Simulation summary

Z-phase TaCrN (P4/nmm) by DFT (r2SCAN) -> D(E) averaged from about 0.2 eV below to about 0.2 eV above EF 0.346 states/eV per atom
Ti3RuCd2 (P4/mmm, No. 123) by DFT (LDA) -> D(E) averaged from about 0.2 eV below to about 0.2 eV above EF 0.978 states/eV per atom, maximum atom-resolved spin moment 0.000 μ_B
Zr3MnO (Pm-3m, No. 221) by AM05+SOC -> D(E) averaged from about 0.2 eV below to about 0.2 eV above EF 0.923 states/eV per atom, maximum atom-resolved spin moment 3.371 μ_B, maximum absolute site-resolved orbital moment m_orb 0.006 μ_B
HfScZnGa (I-4m2, No. 119), on the lattice of HfTiZnGa by hybrid DFT (HSE06) -> D(E) averaged from about 0.2 eV below to about 0.2 eV above EF 0.474 states/eV per atom, mean Fermi speed 4.409 10⁵ m/s
Zn3AgCu2 (P4/mmm, No. 123) by DFT-PBEsol -> D(E) averaged from about 0.2 eV below to about 0.2 eV above EF 0.250 states/eV per atom, direction-averaged Drude plasma frequency 9.108 eV, bare in-plane plasma frequency ωp,ab 9.253 eV, orientationally averaged ρλ figure of merit 7.770 10⁻¹⁶ Ω m², ab-plane ρ × λ 7.337 10⁻¹⁶ Ω m², ρλ along the c-axis 8.810 10⁻¹⁶ Ω m²
lithium (Im-3m, No. 229), -2.4% uniaxial strain along [001] by DFT (r2SCAN) -> D(E) averaged from about 0.2 eV below to about 0.2 eV above EF 0.440 states/eV per atom, mean Fermi speed 9.272 10⁵ m/s, direction-averaged Drude plasma frequency 6.953 eV, bare in-plane plasma frequency ωp,ab 6.938 eV, intraband plasma frequency ωp (E ∥ c) 6.982 eV, orientationally averaged ρλ figure of merit 9.674 10⁻¹⁶ Ω m²; vs observed: unstrained Li (Im-3m): plasma energy 6.4 eV (Drude fit to optical data), plasma energy 6.4 eV (by fitting optical data)
BaSrPdAg (Amm2), +2% biaxial strain in the (001) plane by vdW-DF-cx -> D(E) averaged from about 0.2 eV below to about 0.2 eV above EF 0.517 states/eV per atom, mean Fermi speed 4.911 10⁵ m/s, strain energy 4.551 meV/atom, average in-plane stress (tensile positive) 1.202 GPa
Ru3Al5 (P-6m2) by WC (remark: doubtful) -> D(E) averaged from about 0.2 eV below to about 0.2 eV above EF 0.499 states/eV per atom
W6SiAs (Pm-3, No. 200), on the lattice of V6SiAs by DFT-PBEsol -> D(E) averaged from about 0.2 eV below to about 0.2 eV above EF 0.402 states/eV per atom
HfRePtSe6 (P3m1, No. 156) by DFT-PBEsol -> D(E) averaged from about 0.2 eV below to about 0.2 eV above EF 0.373 states/eV per atom, near-EF spin polarization 59.71 %, maximum atom-resolved spin moment 0.979 μ_B
Ni3Sn-type La3Al (P63/mmc) by hybrid DFT (HSE06) -> D(E) averaged from about 0.2 eV below to about 0.2 eV above EF 0.957 states/eV per atom
TaAu (Cmme), at 5 GPa by DFT (r2SCAN) -> D(E) averaged from about 0.2 eV below to about 0.2 eV above EF 0.644 states/eV per atom, mean Fermi speed 5.187 10⁵ m/s
LaAu2Pb2 (I4/mmm) by MS0 -> D(E) averaged from about 0.2 eV below to about 0.2 eV above EF 0.343 states/eV per atom
Ir4NiAu (P4/mmm, No. 123) by DFT-PBEsol -> D(E) averaged from about 0.2 eV below to about 0.2 eV above EF 1.132 states/eV per atom, modulus of rigidity (Hill average) 131.1 GPa, VRH-averaged elastic modulus E 342.8 GPa, single-crystal elastic constant C11 528.5 GPa, single-crystal elastic constant C12 187.5 GPa, single-crystal elastic constant C13 224.6 GPa
SrMg5 (F-43m, No. 216) by WC -> D(E) averaged from about 0.2 eV below to about 0.2 eV above EF 0.555 states/eV per atom
SrTiSb (I4/mmm, No. 139) by hybrid DFT (HSE06) (remark: doubtful: a missing or small moment may come from starting with too little spin, or none) -> D(E) averaged from about 0.2 eV below to about 0.2 eV above EF 0.614 states/eV per atom
Au2ZnSnTe4 (I-42m, No. 121) by PBEsol+D3(BJ) -> D(E) averaged from about 0.2 eV below to about 0.2 eV above EF 0.203 states/eV per atom
LaNiGa3 (I-4m2, No. 119) by hybrid DFT (HSE06) -> D(E) averaged from about 0.2 eV below to about 0.2 eV above EF 0.352 states/eV per atom
IrRu7 (Fm-3m, No. 225), on the lattice of IrPt7 by r²SCAN+SOC -> D(E) averaged from about 0.2 eV below to about 0.2 eV above EF 1.137 states/eV per atom
ZnSb2 (Immm, No. 71), on the lattice of MgSb2 by hybrid DFT (HSE06) -> D(E) averaged from about 0.2 eV below to about 0.2 eV above EF 0.334 states/eV per atom
Nb6PtSn (Pm-3, No. 200) by DFT (LDA) -> D(E) averaged from about 0.2 eV below to about 0.2 eV above EF 1.416 states/eV per atom
Ti2VMoN2 (Imm2, No. 44), -1% uniaxial strain along [001] by hybrid DFT (HSE06) -> D(E) averaged from about 0.2 eV below to about 0.2 eV above EF 0.427 states/eV per atom, strain energy 0.694 meV/atom, uniaxial normal stress (compression negative) -1.992 GPa
niobium diphosphide (P6/mmm, No. 191) by DFT (r2SCAN) -> D(E) averaged from about 0.2 eV below to about 0.2 eV above EF 0.643 states/eV per atom, mean Fermi speed 6.701 10⁵ m/s
phosphorus (P2/m, No. 10), +1% uniaxial strain along [010], other dimensions held by LDA (VWN) -> D(E) averaged from about 0.2 eV below to about 0.2 eV above EF 0.036 states/eV per atom